Computed values

AlIn3O6 (Pm) | PBEsol | mean electron mass: 0.16 m_e
LiLa2RuO6 (P21/c), under biaxial strain of -2.25% in the (010) plane, other dimensions fixed | TPSS | net moment: 0.30 μB/atom
C49 hafnium digermanide | PET-OMAD-S (machine-learned potential) | volume: 17.4 Å³/atom; vs experiment: volume 18.03 Å³/atom (diffraction)
Pb3HgSnS5 (I4mm), under an applied pressure of 1 GPa | PBEsol | lattice constant a: 4.098 Å | lattice constant c: 28.55 Å | density: 7.627 g/cm³ | mean distance to the nearest neighbour: 2.754 Å | shortest distance from S to its first shell of neighbours: 2.633 Å | longest distance from S to its first shell of neighbours: 3.064 Å